Calculated properties

1. Cu3TaP2Cl2 (Fmm2, orthorhombic), pressurized to 3 GPa: PBE mean atomic volume 19.8 Å^3/atom
2. HgZn2Sn3P6 (P-4m2, tetragonal), (001) in-plane biaxial strain of +3%: PBE unit-cell edge length a 4.208 Å, length of lattice vector c 16.87 Å, crystal density 4.853 g/cm³, mean NN distance 2.506 Å, minimum distance from Sn to its nearest neighbors 2.583 Å, longest Sn–X distance (X = first-shell neighbor) 2.588 Å
3. WMoSe2Te2 (P-6m2), +0.75% uniaxial strain along [1-100]: rVV10 calculated Eg^dir 0.653 eV
4. ZrSe2, nanosheet, uniaxial strain εyy = +3%, y in-plane and ⊥ shortest lattice vector: PET-MAD-S 1.6+D3(BJ) (machine-learned potential) lowest optical-branch frequency at the BZ center (negative for an imaginary mode) 110.0 cm⁻¹
5. B2S2Te (I41md, tetragonal): PET-MAD-S 1.6 (machine-learned potential) GH 64.88 GPa, VRH Young's modulus 149.8 GPa, single-crystal elastic constant C11 171.6 GPa, single-crystal elastic constant C12 21.70 GPa, single-crystal elastic constant C13 27.91 GPa, single-crystal elastic constant C33 152.6 GPa
6. Ba2ZrTiO6 (P4mm), -2% uniaxial strain along [100]: rigid-ion Morse (force field) (remark: doubtful) energy relative to the unstrained structure 4.663 meV/atom, longitudinal stress in uniaxial tension (+) or compression (−) -5.481 GPa
7. cubic PbHfO3 (Pm-3m): PBE E_form -2.56 eV per atom
8. MgAl2O4 spinel (Fd-3m): rigid-ion Morse (force field) mean atomic volume 9.4 Å^3/atom [lab value: volume = 9.42 Å³/atom (diffraction)]
9. Lu2TaNbO8 (C2, monoclinic): PBE hole conductivity effective mass (directional harmonic mean) 1.769 mₑ
10. AgNaO (P4/mmm, tetragonal): PBEsol crystal density 5.287 g/cm³, mean NN distance 2.147 Å, unit-cell edge length a 3.372 Å, length of lattice vector c 4.056 Å, mean distance d_avg of the 2 nearest atoms from the Na site 2.385 Å
11. TaVMo2Se8 (P-6m2, hexagonal): PET-OMat-S (machine-learned potential) (remark: doubtful: it includes the strain energy of another functional's geometry) E_form -0.69 eV per atom
12. Co2Al (P-3m1, trigonal): vdW-DF total magnetic moment per atom 0.70 μB/atom
13. RuCoNi2Si8 (R3m, rhombohedral), pressurized to 6 GPa: PBE mean atomic volume 13.2 Å^3/atom
14. Sb2Se2Te, nanosheet, biaxial strain ε∥ = +1.5%: PBEsol mean NN distance 2.906 Å, out-of-plane distance between the outermost atoms 6.824 Å, minimum distance from Sb to its nearest neighbors 2.806 Å, longest Sb–X distance (X = first-shell neighbor) 2.995 Å
15. SrMgTi2O6 (P4mm, tetragonal): PBEsol mean atomic volume 12.1 Å^3/atom
16. BaSnSe2Te (R3m, rhombohedral): rVV10 E_form -0.78 eV per atom
17. NiW (Pmm2, orthorhombic), (001) in-plane biaxial strain of -1%: PBEsol longest Ni–X distance (X = first-shell neighbor) 3.040 Å, lattice strain perpendicular to the (001) planes 1.086 %
18. WS2, sheet, +1.2% biaxial strain in its plane: PBEsol ionisation energy 5.76 eV
19. YAlN2 (P3m1), on the lattice of YScN2: PBEsol calculated Eg^dir 1.356 eV
20. Zr2SSe2Te, sheet: PBE (remark: doubtful) density of states N(E) averaged over approximately EF ± 0.2 eV 0.126 states/eV per atom
21. FeNiHgPb (P4mm, tetragonal): PET-OMat-S (machine-learned potential) (remark: without LO-TO splitting) ω_max(Γ) 152 cm⁻¹
22. Ti3Sn (Pm-3m, cubic): PBEsol density of states N(E) averaged over approximately EF ± 0.2 eV 1.374 states/eV per atom, average band velocity magnitude at EF 2.052 10⁵ m/s
23. Eu3Co11C4 (P6/mmm, hexagonal): PBE+U maximum local spin moment 6.740 Bohr magnetons
24. hexagonal diamond Si (P63/mmc): PBEsol (remark: without LO-TO splitting) ω_max(Γ) 504 cm⁻¹ [lab value: highest zone-centre phonon = 516 cm⁻¹ (4-layer polytype, powder, Raman at room temperature)]